## InGaP2 (P3m1, #156), V(In)^0, 36-atom simulation cell
r²SCAN results
remark: doubtful
net spin moment of the cell: 0.250 μB
largest spin moment on one atom: 0.071 μB

## Si6Sn5Ge (P31m, #157)
PBE results
remark: doubtful: it includes the strain energy of another functional's geometry
energy of mixing from SiGe and SiSn in the P-6m2 structure: 8.666 meV/atom

## Ge5SSe2Te2 (Cm), (010) surface, 4.0 Å film
optB88-vdW results
electron affinity: 3.83 eV

## rock-salt lead telluride(001), 16.1 Å thick film
HSE06@PBE results
electron affinity: 3.58 eV
lab value: PbTe (cubic, Fm-3m): electron affinity = 4.6 eV (298 K)

## NbMoN2 (P-6m2), (11-20) surface, 7.3 Å film
PBE results
calculated band gap: 0.00 eV

## wurtzite gallium arsenide(10-10), 10.4 Å thick film
PET-OMat-S+D3(BJ) (machine-learned potential) results
surface energy: 0.72 J/m2
lab value: GaAs (F-43m): surface energy = 0.73 J/m² (single crystal, (110) face, indentation bend fracture)

## Ni2InSb (Pmn21)
PBE results
volume: 17.0 Å³/atom

## Cs2RbTaO8 (I-42m, #121)
LDA results
bulk modulus: 40 GPa

## CdHg4Te5 (I-4m2, #119)
SevenNet-l3i5 (machine-learned potential) results
lowest optical phonon at the zone centre (negative if imaginary): 19.50 cm⁻¹

## 2H-MoTe2 (P63/mmc), sheet, 1 layer
LDA results
calculated smallest direct gap: 1.250 eV
lab value: bulk MoTe2 (P63/mmc): smallest direct gap = 1.06 eV (spectroscopic ellipsometry)

## Ge2Si (P3m1, #156), V(Si)^0 (site 1 of 2), 24-atom cell, Ge-rich growth conditions
LDA results
remark: doubtful: it includes the strain energy of another functional's geometry
defect formation energy: 2.64 eV

## GaAlNP(11-20) (P3m1, #156), 3.5 Å thick film
PET-MAD-S 1.6 (machine-learned potential) results
surface energy: 0.37 J/m2

## WMoSi4 (Cmme), (110) surface, 7.9 Å film
rSCAN results
work function: 4.94 eV

## NiS (Fm-3m), (110) surface, 13.2 Å film
PBEsol results
work function: 5.02 eV

## HfZrO4 (HZO) (Pc, #7), Hf(i)^0, 24-site supercell, all Δμ = 0 relative to the elemental phases
PW91 results
remark: doubtful: it includes the strain energy of another functional's geometry
defect formation energy: 5.02 eV

## TlGa3Al4 (R-3m, #166)
MACE-MPA-0 (machine-learned potential) results
bulk modulus: 48 GPa

## Ti3WC2 (Ima2, #46)
r²SCAN+SOC results
density of states within about 0.4 eV of the Fermi level: 0.624 states/eV per atom

## InGaAl2O6 (R3, #146), In(Ga)^0, 40-atom simulation cell
PBEsol results
calculated widest gap near the Fermi level: 2.852 eV
calculated gap between filled and empty levels: 2.852 eV

## Te (tellurium), slab cut parallel to the (0001) plane, thickness t ≈ 14 Å
PBE results
work function: 4.62 eV

## MgZnSe2 (P3m1, #156)
MACE-MPA-0 (machine-learned potential) results
lowest optical phonon at the zone centre (negative if imaginary): 40.88 cm⁻¹

## WMo2 (P-3m1), (10-10) surface, 7.6 Å film
r²SCAN results
remark: doubtful: it includes the strain energy of another functional's geometry
surface energy: 3.35 J/m2

## LiH (Fm-3m), (110) surface, 12.6 Å film
PBEsol results
remark: doubtful
distance between the film's outermost nuclei: 11.19 Å
shortest distance between two atoms: 1.879 Å

## GaAlP2 (P3m1, #156), In(Ga) (site 2 of 3), substituted fraction x = 1/9
PBEsol results
lattice constant a: 3.863 Å
lattice constant c: 19.08 Å
mean distance from the doped site to its 4 nearest neighbours: 2.510 Å
change in volume per atom: 1.316 %

## C40 chromium disilicide(0001), 8.5 Å thick film
PBE results
remark: doubtful
work function: 4.19 eV
lab value: CrSi2 (P6222): work function = 3.78 eV

## rutile magnesium fluoride
HSE06@PBE results
calculated band gap: 9.11 eV
lab value: optical gap = 11.8 eV (single crystal, approximate one-photon absorption edge)

## SrCu4As2(10-10) (R-3m, #166), 4.9 Å thick film
r²SCAN results
remark: doubtful: it includes the strain energy of another functional's geometry
surface energy: 1.06 J/m2

## Mg2TiGeO6 (R3, #146), Hf(Ti), substituted fraction x = 1/4
PET-OMat-S (machine-learned potential) results
substitution energy: -1.01 eV

## ZrPbGeSiO8 (I-4, #82)
B3LYP results
remark: doubtful: it includes the strain energy of another functional's geometry
energy of mixing from Zr2GeSiO8 and Pb2GeSiO8 in the I-4 structure: -5.383 meV/atom

## CaCdSn4Cu2O8 (I4mm, #107)
PBE+D3(BJ) results
volume: 14.8 Å³/atom

## In3PAs2(11-20) (P3m1, #156), 6.5 Å thick film
PBE results
calculated band gap: 0.62 eV
lab value: bulk In3PAs2 (alloy, F-43m): band gap = 0.7 eV (0 K, transmission edge and photoluminescence)

## Lu2CdS4 (I4_1/amd, #141), Ag(Cd), substituted fraction x = 1/4
PBE results
remark: doubtful
net spin moment of the cell: 0.193 μB
largest spin moment on one atom: 0.033 μB

## CdZnCl4 (C2/m, #12), 2D form, 1-layer-thick film
HSE06@PBE results
calculated band gap: 5.47 eV